Calculated properties

Calculations on trigonal Sc2CuInO5 (P3m1, trigonal) with r²SCAN+rVV10 yield an average volume per atom of 12.2 A^3/atom. Experimentally, BaCrF6 (R-3m) has a volume of 13.83 Å³/atom (diffraction). With DFT-r2SCAN, we obtain for rhombohedral BaCrF6 (R-3m, rhombohedral) (spin-polarized, FM) an average volume per atom of 13.8 A^3/atom. With DFT-HSE06, we obtain for orthorhombic LuPdAl (Pnma, orthorhombic) (+3% uniaxial strain parallel to [001]) an average volume per atom of 19.2 A^3/atom. Calculations on tetragonal Mn4Fe2GeSi (P-4m2, tetragonal) (under biaxial strain of -3.6% in the (001) plane) with MACE-MPA-0 (machine-learned potential) yield an average volume per atom of 11.1 A^3/atom. Calculations on tetragonal MnCuGa2 (P4/mmm, tetragonal) with DFT-PBEsol yield an average volume per atom of 12.9 A^3/atom. With rigid-ion Morse (force field), we obtain for monoclinic Al2Ti2O7 (C2/c, monoclinic) an average volume per atom of 12.0 A^3/atom. With r²SCAN+rVV10, we obtain for monoclinic TiNiAl6 (C2, monoclinic) (-1.6% uniaxial strain parallel to [100]) an average volume per atom of 14.6 A^3/atom. Experimentally, unstrained CaTiO3 (I4/mcm) has a volume of 11.76 Å³/atom (298 K, diffraction). With DFT-HSE06, we obtain for tetragonal CaTiO3 (I4/mcm, tetragonal) (+2.4% uniaxial strain parallel to [100]) an average volume per atom of 11.3 A^3/atom. With SG4, we obtain for hexagonal CuAg6Sb2 (P-62m, hexagonal) an average volume per atom of 18.8 A^3/atom. With MACE-MPA-0 (machine-learned potential), we obtain for tetragonal V2PtAuNi8 (P-4m2, tetragonal) an average volume per atom of 12.3 A^3/atom. Calculations on N3I (Cmc21) (at 4 GPa) with r²SCAN+D3(BJ) yield an average volume per atom of 16.6 A^3/atom. With DFT-r2SCAN, we obtain for cubic Sr2ScAuO6 (Fm-3m, cubic) (under 6 GPa pressure) an average volume per atom of 12.6 A^3/atom. With DFT-PBEsol, we obtain for monoclinic Lu3S4 (C2/m, monoclinic) an average volume per atom of 21.6 A^3/atom. Calculations on monoclinic Cd4HgS4Te (Cm, monoclinic) (under biaxial strain of +1.6% in the (001) plane) with DFT-r2SCAN yield an average volume per atom of 27.5 A^3/atom. With MACE-MPA-0 (machine-learned potential), we obtain for triclinic Be2AlGaSi2P6 (P1, triclinic) an average volume per atom of 18.1 A^3/atom. Calculations on ZrCoAs (P4/nmm) with PET-OMat-S (machine-learned potential) yield an average volume per atom of 18.0 A^3/atom. As measured, C6H11Cl3O2 (P21/c) at ambient pressure has a volume of 10.45 Å³/atom (223 K, diffraction). Calculations on monoclinic C6H11Cl3O2 (P21/c, monoclinic) (under 4 GPa pressure) with DFT (LDA) yield an average volume per atom of 8.0 A^3/atom. With DFT-PBEsol, we obtain for orthorhombic TiSiO4 (Cmmm, orthorhombic) an average volume per atom of 9.1 A^3/atom. With DFT-r2SCAN, we obtain for Ag5PO4F2 (Amm2) (+1.5% uniaxial strain along [100]) an average volume per atom of 13.8 A^3/atom. With DFT (LDA), we obtain for tetragonal FeRh2Ga3 (P4/mmm, tetragonal) an average volume per atom of 12.5 A^3/atom. With DFT-r2SCAN, we obtain for trigonal Y2Pt4In3 (P-3m1, trigonal) an average volume per atom of 20.5 A^3/atom. With PET-OMAD-S (machine-learned potential), we obtain for cubic Ir7Sn (Fm-3m, cubic) an average volume per atom of 14.6 A^3/atom. In experiments on unstrained ZrSi (Cmcm), the volume is 17.49 Å³/atom (diffraction). Calculations on β-ZrSi (Cmcm) (+1.5% uniaxial strain along [100]) with DFT-r2SCAN yield an average volume per atom of 17.7 A^3/atom. With AM05, we obtain for Sr2BO3Br (P321) an average volume per atom of 22.6 A^3/atom. With SevenNet-0 (machine-learned potential), we obtain for cubic MnCo2Pb (Fm-3m, cubic) (+0.75% uniaxial strain parallel to [001]) an average volume per atom of 14.3 A^3/atom. With DFT-PBEsol, we obtain for cubic Ru7Ni (Fm-3m, cubic) an average volume per atom of 13.1 A^3/atom. With DFT (LDA), we obtain for trigonal Rh3Zn2Sb (P-3m1, trigonal) (-0.8% uniaxial strain parallel to [11-20]) an average volume per atom of 14.1 A^3/atom. Calculations on orthorhombic SbNO2F6 (Cmmm, orthorhombic) (under 2 GPa pressure) with HSE06+D3 (remark: doubtful: two programs disagree under rev-vdW-DF2) yield an average volume per atom of 12.7 A^3/atom. When CaZrO3 (Pnma) at ambient pressure is measured, the volume is 12.87 Å³/atom (diffraction). Calculations on orthorhombic CaZrO3 (Pnma) (at 8 GPa) with DFT-r2SCAN yield an average volume per atom of 12.4 A^3/atom. With EAM (force field), we obtain for orthorhombic Fe3Co3Ni (Fmm2, orthorhombic) an average volume per atom of 11.3 A^3/atom. Calculations on orthorhombic Hf2VC2N (Imm2, orthorhombic) with r²SCAN+SOC yield an average volume per atom of 11.2 A^3/atom. With PET-MAD-S 1.6 (machine-learned potential), we obtain for trigonal Hg3Zn3S2Se4 (P3m1, trigonal) an average volume per atom of 25.0 A^3/atom.